DFT results

DFT (r2SCAN) run on Co₅V [Cmmm, No. 65] (remark: doubtful) finished: average volume per atom = 11 Å³ per atom
DFT (PBEsol) run on ordered Cd₀.₂₅Zn₀.₇₅Se [P4̄m2, No. 115], ε_biax = +1.5% in the (110) plane finished: average volume per atom = 24 Å³ per atom
hybrid DFT (HSE06) run on Si₄TiW [P4/nmm, No. 129] finished: average volume per atom = 14 Å³ per atom
CAM-B3LYP run on BrLaO₄Sb₂ [P4/mmm, No. 123] finished: average volume per atom = 18 Å³ per atom
DFT (r2SCAN) run on BiLi₂SbSe₄ [P2/m, No. 10] finished: average volume per atom = 24 Å³ per atom
vdW-DF3-opt2 run on Cu₅TeY [P4/mmm, No. 123] finished: average volume per atom = 17 Å³ per atom
hybrid DFT (HSE06) run on ordered Mg₀.₄Cd₀.₆S₀.₆Se₀.₄ [R3m, No. 160], ε_biax = -3% in the (0001) plane finished: average volume per atom = 25 Å³ per atom
DFT (PBEsol) run on Cu₄NbZn [F4̄3m, No. 216] finished: average volume per atom = 13 Å³ per atom
SevenNet-0 (machine-learned potential) run on BaCuSn [P6̄m2, No. 187] finished: average volume per atom = 31 Å³ per atom
bond-order (force field) run on wurtzite CdTe [P6₃mc, No. 186] finished: average volume per atom = 34 Å³ per atom; vs observed: CdTe (F-43m): volume = 34.01 Å³/atom (diffraction)
DFT (PBEsol) run on AlBa₂NbO₆ [Fm3̄m, No. 225] finished: average volume per atom = 12 Å³ per atom
hybrid DFT (HSE06) run on CsKH2I4 [I422] finished: average volume per atom = 41 Å³ per atom
r2SCAN+SOC run on Al₃Ga₂Mg₃Zn [P6̄2m, No. 189] finished: average volume per atom = 18 Å³ per atom
rMS-RPBEl run on MoN [P63/mmc], -1.2% biaxial strain in the (10-10) plane finished: average volume per atom = 10 Å³ per atom; vs observed: unstrained MoN (P63mc): volume = 10.01 Å³/atom (diffraction)
hybrid DFT (HSE06) run on SnO2 [P1] finished: average volume per atom = 28 Å³ per atom; vs observed: SnO2 (P42/mnm): volume = 11.91 Å³/atom (diffraction)
rev-vdW-DF2 run on Sn3SSe5 [P3m1] finished: average volume per atom = 26 Å³ per atom
r2SCAN+rVV10 run on Hf2S3Se [Pm] finished: average volume per atom = 23 Å³ per atom
DFT (r2SCAN) run on CSc₂ [Fd3̄m, No. 227] finished: average volume per atom = 18 Å³ per atom
SG4 run on ScIn2S4 [Imma] finished: average volume per atom = 23 Å³ per atom
OFR2 run on Pb₃S₈Sn [R3̄, No. 148] finished: average volume per atom = 26 Å³ per atom
PET-OMat-S (machine-learned potential) run on ZrCuSi2 [P4/nmm] finished: average volume per atom = 16 Å³ per atom
MACE-MPA-0 (machine-learned potential) run on GeLa₂MgO₆ [C2/m, No. 12] finished: average volume per atom = 12 Å³ per atom
GFN1-xTB (tight binding) run on ordered Sn₀.₁Ge₀.₃Si₀.₆ [R3m, No. 160] finished: average volume per atom = 24 Å³ per atom
GFN1-xTB (tight binding) run on ordered Ge₀.₁Si₀.₉ [I4̄, No. 82] finished: average volume per atom = 22 Å³ per atom
rev-vdW-DF2 run on GaSCl [R3m] finished: average volume per atom = 23 Å³ per atom
DFT (r2SCAN) run on CuO [R3m, No. 160] finished: average volume per atom = 11 Å³ per atom; vs observed: CuO (C2/c): volume = 10.11 Å³/atom (diffraction)
PET-OMAD-S (machine-learned potential) run on MgTe₂ [I4/mcm, No. 140] finished: average volume per atom = 27 Å³ per atom; vs observed: MgTe2 (Pa-3): volume = 28.89 Å³/atom (diffraction)
HSEsol run on Al₃As₂B₂P₃ [R3m, No. 160], ε_biax = -0.75% in the (0001) plane finished: average volume per atom = 17 Å³ per atom
DFT (LDA) run on CsIO₃ [R3m, No. 160] finished: average volume per atom = 18 Å³ per atom; vs observed: volume = 20.37 Å³/atom (296 K, diffraction)
WC run on Ca₂Se₃Sn [P3̄m1, No. 164] finished: average volume per atom = 26 Å³ per atom
MACE-MPA-0 (machine-learned potential) run on InRhSn [Ima2, No. 46] finished: average volume per atom = 20 Å³ per atom
DFT (r2SCAN) run on Al₂MgO₆Sn [R3, No. 146], ε_biax = +1% in the (0001) plane finished: average volume per atom = 10 Å³ per atom